Computed values

Q: What does r²SCAN give for Li2MgMnF7 [Ima2, orthorhombic]?
A: The magnetization M is 0.36 μB per atom.

Q: What does PW91 give for TiVO4 [I-4m2, tetragonal] ((001)-plane biaxial strain: +3.6%)?
A: The magnetization M is 0.17 μB per atom.

Q: What does PBE give for stannite Cu2MnSnS4 [I-42m]?
A: The magnetization M is 0.61 μB per atom.
When Cu2MnSnS4 (I-42m) is measured, the saturation moment per atom is 0.5875 μB (in a saturating field, 1.4 K, vibrating-sample magnetometry).

Task: estimate the PBEsol result for MnZnSe2 [P-3m1].
Answer: magnetization M 1.20 μB per atom

Task: estimate the PBEsol result for Fe3NiB2 [Fmm2, orthorhombic].
Answer: magnetization M 0.88 μB per atom

Task: estimate the LDA result for NbCo2Al [P4/mmm, tetragonal].
Answer: magnetization M 0.00 μB per atom
Experimentally, NbCo2Al (L2_1, Fm-3m) has a saturation moment per atom of 0.338 μB.

Q: What does r²SCAN+rVV10 give for MnTi2S2Se2 [C2/m, monoclinic]?
A: The magnetization M is 0.47 μB per atom.

Q: What does PBE give for CuMnSb [I-4m2, tetragonal] (uniaxial strain ∥ [001]: -1%)?
A: The magnetization M is 0.00 μB per atom.

Q: What does PBE give for SrPbFe4O6 [Cmmm, orthorhombic]?
A: The magnetization M is 1.02 μB per atom.

Task: estimate the revPBE result for Ni3Co3Al2 [P-6m2, hexagonal] (with the lattice vectors of Ir3Co3Al2).
Answer: magnetization M 0.59 μB per atom

Task: estimate the PBEsol result for PdNi3 [Cmmm, orthorhombic] ((100)-plane biaxial strain: -2.4%).
Answer: magnetization M 0.56 μB per atom
Experimentally, unstrained Ni0.75Pd0.25 (alloy, Fm-3m) has a saturation moment per atom of 0.59 μB.

Q: What does PBE give for NiBr2 [R-3m, rhombohedral] ((0001)-plane biaxial strain: +1.6%)?
A: The magnetization M is 0.67 μB per atom.

Task: estimate the PBE result for a 2D sheet of VSe2 (remark: doubtful).
Answer: magnetization M 0.20 μB per atom

Q: What does PBE give for Pb2RuNbO6 [P4/mcc, tetragonal]?
A: The magnetization M is 0.08 μB per atom.

Task: estimate the PBE result for ScMn6Sn6 [P6/mmm, hexagonal].
Answer: magnetization M 0.98 μB per atom

Task: estimate the PBEsol result for CoAlCu2 [P4mm, tetragonal] (with the lattice vectors of CoNiCu2).
Answer: magnetization M 0.13 μB per atom

Q: What does optB88-vdW give for monoclinic Cr3Te4 (AFM, alternating (010) planes)?
A: The magnetization M is 0.00 μB per atom.
In experiments on Cr3Te4 (C2/m), the saturation moment per atom is 0.857 μB (approximate, printed per Cr atom).

Q: What does PBE+U give for NaFeAs3O9 [P-6c2, hexagonal]?
A: The magnetization M is 0.00 μB per atom.

Task: estimate the TPSS result for MgCuO2 [R-3m, rhombohedral].
Answer: magnetization M 0.25 μB per atom

Task: estimate the PBEsol result for CsCuVN2 [P-4m2, tetragonal] (with the lattice vectors of RbCuVN2).
Answer: magnetization M 0.07 μB per atom

Task: estimate the rev-vdW-DF2 result for MoReS4 [P-6m2, hexagonal].
Answer: magnetization M 0.05 μB per atom

Task: estimate the PBE result for Heusler MnRh2Ge.
Answer: magnetization M 1.18 μB per atom
When MnRh2Ge (Fm-3m) is measured, the saturation moment per atom is 1.16 μB (L2_1 Heusler).

Task: estimate the r²SCAN result for V2Co2O3F9 [C2, monoclinic].
Answer: magnetization M 0.44 μB per atom

Q: What does PBEsol give for Bi2RuFeO6 [R3, rhombohedral] ((0001)-plane biaxial strain: -1.5%)?
A: The magnetization M is 0.39 μB per atom.